{"compound": "GaLiS₄Zn₂", "space_group": "I-42m", "method": "r²SCAN+D4", "ΔH_f [eV atom⁻¹]": -1.15}
{"compound": "β-O₃Te", "system": "biaxial ε_∥ = +1.6%, (10-10) plane", "method": "r²SCAN", "ε_s": 13.1}
{"compound": "MgZnO2", "space_group": "R3m", "system": "-1.5% biaxial strain in the (0001) plane, other dimensions held", "method": "PET-OMAD-S (machine-learned potential)", "energy relative to the unstrained structure [meV atom⁻¹]": 5.310, "mean in-plane stress (negative in compression) [GPa]": -4.895}
{"compound": "CsVOBr3Cl", "space_group": "P1", "method": "r²SCAN", "remark": "doubtful", "CBM effective mass [m₀]": 4.02}
{"compound": "BaAg2SiSe4", "space_group": "I-42m", "method": "r²SCAN", "volume [Å^3/atom]": 26.3}
{"compound": "Co₂NbRu", "space_group": "P4/mmm", "system": "+3% shear, axes [001] and [110]", "method": "r²SCAN+rVV10", "density of states N(E) averaged over approximately E_F ± 0.2 eV [states/eV per atom]": 0.933, "Fermi-surface average of v_F [10⁵ m/s]": 3.476, "energy relative to the unstrained structure [meV atom⁻¹]": 6.232, "shear stress [GPa]": 5.276}
{"compound": "monoclinic Cu₂S₃Si", "space_group": "Cc", "system": "+3% biaxial (001) strain at constant perpendicular cell length", "method": "r²SCAN", "ε_s": 10.2}
{"compound": "AgPt₅", "space_group": "P4/mmm", "method": "TPSS", "remark": "doubtful: it includes the strain energy of another functional's geometry", "ΔH_f [eV atom⁻¹]": 0.01}
{"compound": "full-Heusler Co₂GaMn", "method": "HSE", "remark": "doubtful; without LO-TO splitting", "ω_max(Γ) [cm⁻¹]": 254, "experimental value": "Co2GaMn (Fm-3m): highest zone-centre phonon 260 cm⁻¹ (film, room-temperature infrared reflectance and transmittance)"}
{"compound": "IF3", "space_group": "Cmc21", "system": "at 4 GPa", "method": "rVV10", "volume [Å^3/atom]": 15.2}
{"compound": "Al₂GeMgO₆", "space_group": "R3", "method": "GGA-PBEsol", "elastic stiffness coefficient c13 [GPa]": 104.7, "elastic stiffness coefficient c33 [GPa]": 387.5, "elastic stiffness coefficient c44 [GPa]": 115.0, "Voigt-Reuss-Hill Poisson ratio ν_VRH": 0.253, "longitudinal sound velocity v_l (polycrystalline) [km/s]": 9.161, "polycrystalline transverse sound velocity [km/s]": 5.269}
{"compound": "Ga2PbBr6", "space_group": "R3", "method": "DFT-LDA", "ΔH_f [eV atom⁻¹]": -1.10}
{"compound": "CuF₆Ge", "space_group": "P-1", "system": "biaxial ε_∥ = -1.5%, (001) plane", "method": "sX-LDA", "calculated E_gap [eV]": 7.65}
{"compound": "NbNi2Si2", "space_group": "I4/mmm", "method": "PET-OMat-S (machine-learned potential)", "elastic stiffness coefficient c44 [GPa]": 89.91, "Voigt-Reuss-Hill Poisson ratio ν_VRH": 0.322, "longitudinal sound velocity v_l (polycrystalline) [km/s]": 6.546, "polycrystalline transverse sound velocity [km/s]": 3.355, "θ_D from the mean sound velocity [K]": 475.9}
{"compound": "Cu₄Te₄Ti", "space_group": "I-42m", "system": "+1.5% axial strain along [110] at fixed cross-section", "method": "GLLB-SC", "calculated direct band gap [eV]": 1.809}
{"compound": "Ba3Se2Te", "space_group": "P-3m1", "system": "on the lattice of Pb3Se2Te", "method": "GGA-PBEsol", "avg. NN distance r_NN [Å]": 3.084, "avg. NN distance at the Ba site (6 neighbors) [Å]": 3.108}
{"compound": "WCl6", "space_group": "R-3", "system": "at 4 GPa", "method": "r²SCAN+D3(BJ)", "remark": "without LO-TO splitting", "ω_max(Γ) [cm⁻¹]": 430, "experimental value": "WCl6 (R-3) at ambient pressure: highest zone-centre phonon 409 cm⁻¹ (powder, 295 K, FT-Raman)"}
{"compound": "BiO₈ScV₂", "space_group": "I-4m2", "method": "PET-OMAD-S (machine-learned potential)", "Voigt–Reuss–Hill shear modulus [GPa]": 42.78, "VRH Young's modulus [GPa]": 115.8, "highest Γ-point phonon frequency of the simulation cell [cm⁻¹]": 893.7, "BiVO₄–ScVO₄ mixing energy (I41/amd endmembers as reference) [meV atom⁻¹]": 33.05, "Voigt-Reuss-Hill Poisson ratio ν_VRH": 0.353, "longitudinal sound velocity v_l (polycrystalline) [km/s]": 6.031}
{"compound": "K2TaNb5O16", "space_group": "P1", "method": "r²SCAN", "remark": "doubtful", "CBM effective mass [m₀]": 1.74}
{"compound": "Br₅Cs₂IZr", "space_group": "I4mm", "system": "biaxial ε_∥ = +0.8%, (100) plane", "method": "r²SCAN", "energy relative to the unstrained structure [meV atom⁻¹]": 0.325, "mean in-plane stress (negative in compression) [GPa]": 0.165}
{"compound": "Cu2YBiO6", "space_group": "R3", "method": "GGA-PBEsol", "elastic stiffness coefficient c44 [GPa]": 53.85, "highest spin moment of any atom [Bohr magnetons]": 0.257, "Voigt-Reuss-Hill Poisson ratio ν_VRH": 0.334, "longitudinal sound velocity v_l (polycrystalline) [km/s]": 5.040, "polycrystalline transverse sound velocity [km/s]": 2.516, "θ_D from the mean sound velocity [K]": 377.1}
{"compound": "beta-ZrSi", "space_group": "Cmcm", "method": "AM05", "remark": "doubtful", "Fermi-surface average of v_F [10⁵ m/s]": 4.934}
{"compound": "Ag₄CaSr₅Zn₂", "space_group": "C2/m", "method": "GGA-PBEsol", "bulk modulus K [GPa]": 33}
{"compound": "CaCuO2", "space_group": "P4/mmm", "method": "r²SCAN", "frequency of the lowest Γ-point optical mode (negative values denote imaginary frequencies) [cm⁻¹]": 141.9}